DFT results

We ran GGA-PBEsol on Sc2TeSe in R-3m and found that its DOS within ~0.2 eV of E_F is 0.558 states/eV per atom, its average Fermi velocity is 3.343 10⁵ m/s, its G_Hill is 37.42 GPa, its polycrystalline Young's modulus (Hill) is 96.96 GPa, its isotropically averaged Drude plasma energy is 3.128 eV and its intraband plasma frequency ω_p (E ∥ ab) is 3.584 eV. When CuTaSi2 in P4/nmm (keeping the HfCuSi2 lattice) is calculated with r²SCAN+SOC, the DOS within ~0.2 eV of E_F is 0.222 states/eV per atom. When AgCu2SbTe4 in I-42m is calculated with r²SCAN, the DOS within ~0.2 eV of E_F is 0.169 states/eV per atom. We ran LDA+SOC on V6ZnAu in Pm-3 and found that its DOS within ~0.2 eV of E_F is 1.775 states/eV per atom, its largest local spin magnetic moment μ_spin is 0.163 μ_B and its largest orbital moment magnitude on any atom is 0.005 μ_B. We ran MS-B86bl on MoTi3Si2 in Fmm2 (+1% strain applied along the [010] axis) and found that its DOS within ~0.2 eV of E_F is 0.766 states/eV per atom, its ΔE vs. the undeformed cell is 1.318 meV atom⁻¹ and its σ_uniaxial (tensile > 0) is 2.859 GPa. When Cu2In4Ni in I4/mmm is calculated with vdW-DF-cx, the DOS within ~0.2 eV of E_F is 0.323 states/eV per atom. We ran AM05+SOC on SnAgMg in F-43m and found that its DOS within ~0.2 eV of E_F is 0.353 states/eV per atom and its average Fermi velocity is 9.642 10⁵ m/s. When GaIr2Zr in P4/mmm is calculated with vdW-DF2, the DOS within ~0.2 eV of E_F is 0.390 states/eV per atom. We ran GGA-PBEsol on HfZr3C in Pm-3m (on the lattice of HfZr3O) and found that its DOS within ~0.2 eV of E_F is 1.025 states/eV per atom, its isotropically averaged Drude plasma energy is 4.365 eV and its orientationally averaged ρλ figure of merit is 9.929 10⁻¹⁶ Ω m². When PbZnTi2 in P4/mmm (keeping the Ti2ZnGa lattice) is calculated with GGA-PBEsol, the DOS within ~0.2 eV of E_F is 0.638 states/eV per atom and the average Fermi velocity is 4.022 10⁵ m/s. We ran AM05 on CaPd3B in P4mm and found that its DOS within ~0.2 eV of E_F is 0.386 states/eV per atom. We ran optB88-vdW on BaRh2Zn3 in P6/mmm and found that its DOS within ~0.2 eV of E_F is 0.288 states/eV per atom. We ran r²SCAN+D4 on CaAu in Cmcm and found that its DOS within ~0.2 eV of E_F is 0.500 states/eV per atom. When ZrHfCSe in R3m is calculated with r²SCAN, the DOS within ~0.2 eV of E_F is 0.107 states/eV per atom, the isotropically averaged Drude plasma energy is 1.538 eV, the intraband plasma frequency ω_p (E ∥ ab) is 1.690 eV, the c-axis Drude plasma frequency is 1.174 eV, the orientationally averaged ρλ figure of merit is 88.78 10⁻¹⁶ Ω m² and the basal-plane resistivity scaling figure of merit (ρ_0λ) is 74.97 10⁻¹⁶ Ω m². We ran HISS on copper germanium telluride in Imm2 and found that its DOS within ~0.2 eV of E_F is 0.044 states/eV per atom. We ran BEEF-vdW on ScYCTe in P-3m1 (keeping the YScCSe lattice) and found that its DOS within ~0.2 eV of E_F is 0.173 states/eV per atom. We ran LDA on AlMg4 in Immm and found that its DOS within ~0.2 eV of E_F is 0.395 states/eV per atom. We ran LDA on GaRe3 in Fm-3m (keeping the Mn3Ga lattice) and found that its DOS within ~0.2 eV of E_F is 0.695 states/eV per atom. We ran HSE on RhCr in Pmma (under 6 GPa pressure) and found that its DOS within ~0.2 eV of E_F is 0.802 states/eV per atom and its average Fermi velocity is 4.493 10⁵ m/s. When NbHfTi2C4 in P4mm (keeping the Ti2TaNbC4 lattice) is calculated with GGA-PBEsol, the DOS within ~0.2 eV of E_F is 0.246 states/eV per atom. We ran optB88-vdW on Sn2Ir2Mg in P-3m1 (+1.5% biaxial strain in (11-20), no Poisson relaxation) and found that its DOS within ~0.2 eV of E_F is 0.420 states/eV per atom. We ran WC on NiPt7 in Fm-3m (+2% biaxial strain in (001), no Poisson relaxation) and found that its DOS within ~0.2 eV of E_F is 1.793 states/eV per atom, its spin polarisation in the vicinity of the Fermi level is -27.57 % and its largest local spin magnetic moment μ_spin is 0.979 μ_B. When CdMgPt2Al in I-4m2 is calculated with r²SCAN+SOC, the DOS within ~0.2 eV of E_F is 0.214 states/eV per atom. We ran HSE on Sn2InTe3 in P-3m1 and found that its DOS within ~0.2 eV of E_F is 0.301 states/eV per atom. When MgSn3 in I4/mmm is calculated with GGA-PBEsol (remark: doubtful), the DOS within ~0.2 eV of E_F is 0.526 states/eV per atom and the average Fermi velocity is 9.877 10⁵ m/s. We ran MS-PBEl on RuYP in P-62m and found that its DOS within ~0.2 eV of E_F is 0.283 states/eV per atom. We ran HSE on AgPt6Sb in Fm-3m and found that its DOS within ~0.2 eV of E_F is 0.486 states/eV per atom, its G_Hill is 52.70 GPa, its polycrystalline Young's modulus (Hill) is 146.5 GPa, its elastic stiffness coefficient c11 is 273.7 GPa, its elastic stiffness coefficient c12 is 197.1 GPa and its elastic stiffness coefficient c44 is 65.24 GPa. We ran r²SCAN on AlBAsSb in R3m and found that its DOS within ~0.2 eV of E_F is 0.142 states/eV per atom. We ran GGA-PBEsol on Hf2CCd in R3m (keeping the Hf2CSn lattice) and found that its DOS within ~0.2 eV of E_F is 0.595 states/eV per atom, its average Fermi velocity is 3.373 10⁵ m/s, its isotropically averaged Drude plasma energy is 3.794 eV, its intraband plasma frequency ω_p (E ∥ ab) is 4.311 eV, its c-axis Drude plasma frequency is 2.453 eV and its orientationally averaged ρλ figure of merit is 14.73 10⁻¹⁶ Ω m². When Bi2Pt2Pd in R-3m is calculated with HSE, the DOS within ~0.2 eV of E_F is 0.335 states/eV per atom. When L21 FeCo2Si (-1.2% strain applied along the [001] axis) is calculated with LAK, the DOS within ~0.2 eV of E_F is 0.143 states/eV per atom, the spin polarisation in the vicinity of the Fermi level is 94.62 % and the largest local spin magnetic moment μ_spin is 3.124 μ_B. In experiments on unstrained FeCo2Si (L2_1 full Heusler, Fm-3m), the ordered moment is 2.6 μB (for Fe, 300 K, XMCD at L2). We ran LDA on PtTiZr2 in P4/mmm and found that its DOS within ~0.2 eV of E_F is 0.941 states/eV per atom, its average Fermi velocity is 3.312 10⁵ m/s, its G_Hill is 51.65 GPa, its polycrystalline Young's modulus (Hill) is 139.0 GPa, its elastic stiffness coefficient c11 is 204.9 GPa and its elastic stiffness coefficient c12 is 141.2 GPa.